Calculated properties

Ta2Co3NiSi4 (P-4m2), on the lattice of Hf2Co3NiSi4 by HSE -> theoretical electronic band gap 0.00 eV
Cs$_2$FeF$_6$ (#164), NSP calculation by r²SCAN (remark: doubtful: it includes the strain energy of another functional's geometry) -> ΔE relative to the FM-initialized calculation 1480 meV per Fe atom
PbZrF$_6$ (#67) by mBJ (remark: doubtful) -> conduction-band effective mass 8.75 m0
Co$_3$Si (#225) by HSE -> theoretical electronic band gap 0.00 eV [experiment: Co3Si (phase not stated): band gap = 0 eV (metallic, no gap)]
PbCdSTe (R3m), at 1.5 GPa by r²SCAN -> volume per atom 26.6 A^3/atom
InBi (#129), biaxial ε$_∥$ = +4.5%, (100) plane by GGA-PBEsol (remark: without LO-TO splitting) -> maximum zone-center phonon frequency (no LO-TO splitting) 118 cm⁻¹
HgZnSSe (#186) by r²SCAN -> volume per atom 24.3 A^3/atom
PbNbNO$_2$ (#123) by r²SCAN (remark: doubtful: the gap is so narrow that the bands may be inverted) -> conduction-band effective mass 0.49 m0
Nb3Ru (Pm-3n), -0.5% uniaxial strain along [111] by HSE -> volume per atom 16.7 A^3/atom
Cu$_2$GaAlO$_4$ (#164), biaxial ε$_∥$ = +1.6%, (0001) plane by revTPSS -> strain energy 4.192 meV per atom, mean in-plane stress σ$_∥$ (positive = tensile) 4.694 GPa
CuPd$_5$ (#155) by GGA-PBEsol -> theoretical electronic band gap 0.00 eV
Ba3CoNb2O9 (P-3m1), +4.5% shear strain between [0001] and [11-20] by r²SCAN -> max. atomic spin moment m$_s$ 2.671 μB [experiment: unstrained Ba3CoNb2O9 (P-3m1): ordered moment = 1.02 μB (for Co, 0.244 K, neutron powder diffraction)]
Fe4Co6NiPd5 (P-1) by BEEF-vdW -> theoretical electronic band gap 0.00 eV
tetragonal perovskite PbTiO$_3$, sheared by +2.25% between the [110] and [001] axes by HISS (remark: doubtful: the k-points may have missed a band edge, or a crossing of bands) -> conduction-band effective mass 1.02 m0
Zr$_3$Pd$_4$In$_2$ (#164), 6 GPa by HSE -> density of states within about 0.2 eV of the Fermi energy 0.361 states/eV per atom
Li$_4$Sr$_4$Bi$_3$Sb (#107), ε = +1.5% along [100], all other strain components zero by GGA-PBEsol (remark: doubtful) -> conduction-band effective mass 0.16 m0